Co4 Fe1 Ni1 (P3m1, No. 156), +1% biaxial strain in the (0001) plane
functional: rSCAN
DOS within ~0.4 eV of EF: 0.741 states/eV per atom
degree of spin polarisation around EF: -65.00 %
largest single-site spin moment (m_max): 2.794 μB

InB3P2Sb2 (Pm)
functional: r2SCAN+rVV10
DOS within ~0.4 eV of EF: 0.261 states/eV per atom

Ge1 N2 O1 Si1 (P2_1, No. 4), (001) facet, film thickness 19.2 Å
functional: GGA-PBE
calculated direct gap Eg,dir: 3.055 eV

6H-CdI2 (P3m1)
functional: PET-OMAD-S+D3(BJ) (machine-learned potential)
V/N: 32.3 Å3/atom
measured: CdI2 (R-3m): volume = 35.47 Å³/atom (diffraction)

Co1 Cu1 (P-6m2, No. 187)
functional: GGA-PBEsol
elastic stiffness constant C11: 327.5 GPa
elastic stiffness constant C12: 178.8 GPa
elastic stiffness constant C13: 104.3 GPa
elastic stiffness constant C33: 335.0 GPa
elastic stiffness constant C44: 53.79 GPa

Ag1 Au4, (001) film, roughly 7 Å in thickness, a {110} face of the cubic parent, outermost gold substituted with platinum
functional: GGA-PBE
DOS within ~0.2 eV of EF: 0.673 states/eV per atom

MAX-phase Mo2GaC, neutral Mo-on-Ga antisite defect (MoGa), cell size N_atoms = 32
functional: GGA-PBEsol
DOS within ~0.4 eV of EF: 0.625 states/eV per atom

Zr2Au (I4/mmm), (100) surface, 5.0 Å film
functional: r2SCAN+rVV10
work function φ: 3.70 eV

anti-NiAs-type NbN, P atom occupying a N lattice site (PN), doped with 12.5% phosphorus
functional: GGA-PBE
DOS within ~0.4 eV of EF: 0.276 states/eV per atom

beta-Si3N4 (P6_3/m, No. 176), (0001) facet, film thickness 4.4 Å
functional: GGA-PBEsol
EA: 4.62 eV
measured: Si3N4 (amorphous): electron affinity = 2.1 eV

TaSi3C4 (P3m1), neutral Si vacancy (site 2 of 3), 32-atom cell, from the pure elements
functional: GGA-PBEsol
formation energy: 5.32 eV

Ta3Nb2VN6 (P31m)
functional: AM05
remark: doubtful: it includes the strain energy of another functional's geometry
enthalpy of mixing ΔH_mix from the P31m end members TaNbN2 and TaVN2: -2.966 meV per atom

Al2 Ga2 In1 N6 Sc1 (Cm, No. 8)
functional: rSCAN
calculated energy band gap: 2.48 eV

alpha-cristobalite SiO2 (P41212), (001) surface, 12.4 Å film
functional: r2SCAN+D4
EA: 4.22 eV
measured: SiO2 (phase not stated): electron affinity = 0.9 eV

Ga1 In1 N2 (Pmc2_1, No. 26)
functional: DFT-LDA
calculated energy band gap: 0.40 eV
measured: In0.5Ga0.5N (alloy, wurtzite, P63mc): band gap = 1.75 eV (film, 295 K, optical absorption)

Nb1 Si4 W1 (C2/m, No. 12), neutral W-on-Nb antisite defect (WNb), 36 atoms per supercell, pure elements as reference
functional: GGA-PBE
formation energy: 0.41 eV

Mo1 S1 Se3 W1 (P3m1, No. 156), I atom occupying a S lattice site (IS), 1/4 substitution
functional: PBE+D3(BJ)
cell length a: 3.266 Å
lattice constant c: 12.86 Å
average distance from the dopant site to its 3 nearest neighbors: 2.764 Å
per-atom volume change ΔV/V0: 3.305 %

corundum-type Ti2O3, (10-11) facet, film thickness 6.3 Å
functional: BLYP
remark: doubtful: it includes the strain energy of another functional's geometry
γ_surf: 1.47 J/m2

Hg2 S1 Se1 (P3m1, No. 156)
functional: Stillinger-Weber (force field)
V/N: 26.6 Å3/atom

LaAgO2 (R-3m), (11-20) surface, 3.8 Å film
functional: PBE+D3(BJ)
remark: doubtful: it includes the strain energy of another functional's geometry
γ_surf: 0.80 J/m2

Ge1 Mg2 O6 Ti1 (R3, No. 146), neutral vacant Mg site (VMg) (site 2 of 2), cell size N_atoms = 40
functional: DFT-LDA
net spin magnetic moment per cell: 2 μB
largest single-site spin moment (m_max): 0.381 μB

C5 Si1 (P3m1, No. 156), neutral vacant C site (VC) (site 1 of 5), biaxial ε∥ = +0.75% in (0001) ({111} in cubic indices), 54 atoms/cell
functional: GGA-PBE
calculated widest band gap in the vicinity of the Fermi level: 0.308 eV
calculated electronic gap between occupied and empty levels: 0.308 eV

D019 Mg3Sn, (0001) facet, film thickness 7.7 Å
functional: DFT-LDA
remark: doubtful: it includes the strain energy of another functional's geometry
γ_surf: 0.67 J/m2

In2GaAs2Sb (P3m1), Te substituting for As (next to 4 In), 1 in 8
functional: GGA-PBE
cell length a: 4.442 Å
lattice constant c: 10.85 Å
average distance from the dopant site to its 4 nearest neighbors: 2.938 Å
per-atom volume change ΔV/V0: 3.221 %

Cd2 Hg3 S3 Te3 Zn1 (Cm, No. 8)
functional: DFT-LDA
E_form: -0.33 eV per atom

LuCuAuIn (F-43m)
functional: GGA-PBEsol
enthalpy of mixing ΔH_mix from the Fm-3m end members LuAu2In and LuCu2In: 11.22 meV per atom
Voigt-Reuss-Hill Poisson ratio ν_VRH: 0.372
longitudinal wave velocity of the polycrystalline aggregate: 3.471 km s⁻¹
polycrystalline transverse sound velocity: 1.567 km s⁻¹
Debye temperature from elastic constants: 199.4 K

GaAlSb2 (Pm), neutral Sb-on-Ga antisite (site 2 of 3), 24-atom cell, from the pure elements
functional: AM05
remark: doubtful: it includes the strain energy of another functional's geometry
formation energy: 1.59 eV

Hg1 Pb3 Se1 Te3 (Amm2, No. 38)
functional: GFN1-xTB (tight binding)
V/N: 28.5 Å3/atom

Mo1 Se4 W1 (P-6m2, No. 187), Fe atom occupying a Mo lattice site (FeMo), doped at 1 in 4, biaxially strained by -1.6% in the (0001) plane
functional: PBE+D3(BJ)
ΔE_sub: 2.29 eV

FeCoSi4 (R-3m)
functional: GGA-PBE
DOS within ~0.2 eV of EF: 0.599 states/eV per atom

Cl6 Cs2 Sn1 (Fm-3m, No. 225)
functional: GGA-PBEsol
calculated energy band gap: 2.26 eV
measured: optical gap = 4.89 eV (powder, diffuse reflectance)

AlGaAs2 (P-4m2), (100) surface, 14.3 Å film
functional: HSE06@PBE
calculated direct gap Eg,dir: 1.829 eV